Crystal & Space group & System & Theory & Remark & Result & lab value \\
\hline
tetragonal gamma-AlLiO$_2$ & - & - & rigid-ion Morse (force field) & - & volume 10.0 Å³ per atom & volume = 10.43 Å³/atom (345 K, diffraction) \\
AlSc$_2$Y$_3$N$_6$ & P3m1 & point defect Y$_\text{Sc}^{0}$ (site 2 of 2), 36-atom cell, from the pure elements & GGA-PBE & - & formation energy 0.57 eV & - \\
Ga$_4$Te$_3$Se & P3m1 & point defect P$_\text{Te}$ (site 2 of 3), 1 in 12 & LDA & doubtful & net spin moment of the cell 0.000 μB; largest spin moment on one atom 0.000 μB & - \\
KCsH$_2$F$_4$ & I422 & - & GGA-PBEsol & - & electron effective mass 0.52 electron masses & - \\
rhombohedral Bi$_2$Se$_3$ & R$\bar{3}$m & two-dimensional crystal, 2 layers & PBEsol+D3(BJ) & - & electron effective mass 0.10 electron masses & - \\
Na$_2$BaS$_2$ & P$\bar{3}$m1 & point defect Se$_\text{S}$, 1 in 12 & PET-OMat-S (machine-learned potential) & - & substitution energy 0.09 eV & - \\
MnP-type NiSi & Pnma & (001) surface, 11.0 Å film & RPBE & - & density of states within about 0.2 eV of the Fermi level 0.371 states/eV per atom & - \\
PbCdCa & P$\bar{6}$2m & - & GGA-PBEsol & - & density of states within about 0.2 eV of the Fermi level 0.210 states/eV per atom & - \\
ZnCuO$_2$ & P3m1 & point defect Zn$_\text{Cu}^{0}$ (site 3 of 3), 48-atom cell & AM05 & - & density of states within about 0.4 eV of the Fermi level 0.681 states/eV per atom & - \\
AlAsN$_2$O & Cc & (010) slab, 5.8 Å film & GGA-PBEsol & - & electron affinity 4.38 eV & - \\
InGaAlSb3 & Imm2 & (100) surface, 8.9 Å film & GGA-PBEsol & - & mean distance to the nearest neighbour 2.681 Å; distance between the film's outermost nuclei 7.302 Å; shortest distance between two atoms 2.627 Å & - \\
W2MoSi6 & Fmmm & neutral Si vacancy (next to 3 Mo, 5 Si and 2 W), 27-atom cell, from the pure elements & MACE-MPA-0 (machine-learned potential) & - & formation energy 2.02 eV & - \\
WS$_2$ & P6$_3$/mmc & two-dimensional crystal, 1 layer & r²SCAN & - & ionization energy 5.86 eV & WS2 (R3m): ionisation energy = 5.74 eV (film, 1 layer) \\
Al$_2$Ga$_2$Sb$_3$As & P3m1 & - & PET-MAD-S 1.6 (machine-learned potential) & - & bulk modulus 55 GPa & - \\
wurtzite ZnO & - & (10$\bar{1}$0) slab, 11.2 Å film & GGA-PBE & - & calculated smallest direct gap 0.913 eV & bulk ZnO (P63mc): band gap = 3.4 eV \\
NbMoS$_4$ & P$\bar{6}$m2 & point defect Mo$_\text{i}^{0}$, 24-atom cell, from the pure elements & LDA & doubtful: it includes the strain energy of another functional's geometry & formation energy -0.67 eV & - \\
PbS & P6$_3$mc & (10$\bar{1}$0) slab, 7.1 Å film & GGA-PBE & - & mean distance to the nearest neighbour 2.767 Å; distance between the film's outermost nuclei 5.790 Å; shortest distance between two atoms 2.752 Å & - \\
Ti2GaAl & P4/mmm & (110) surface, 6.0 Å film & GGA-PBEsol & doubtful: it includes the strain energy of another functional's geometry & surface energy 1.83 J/m² & - \\
In$_4$AgCo$_6$Pd & Pmm2 & - & GGA-PBEsol & - & density of states within about 0.4 eV of the Fermi level 1.141 states/eV per atom; spin polarisation near the Fermi level -53.80 %; largest spin moment on one atom 1.515 μB & - \\
HfTiCN & R3m & point defect V$_\text{C}^{0}$, 64-atom cell & GGA-PBE & doubtful & density of states within about 0.4 eV of the Fermi level 0.266 states/eV per atom & - \\
NiPdSi$_2$ & Pmm2 & (110) slab, 11.4 Å film & LDA & - & density of states within about 0.2 eV of the Fermi level 0.244 states/eV per atom & - \\
MoZrSe$_2$Te$_2$ & Pm & two-dimensional crystal, 2 layers & r²SCAN & - & calculated band gap 0.00 eV & - \\
SnGe$_4$ & Cm & point defect Sb$_\text{Sn}$ (site 1 of 2), 1 in 6 & GGA-PBE & doubtful & lattice constant c 17.35 Å & - \\
Ni$_3$Ru & Pmmn & (100) slab, 8.2 Å film & SevenNet-l3i5 (machine-learned potential) & - & surface energy 2.22 J/m² & - \\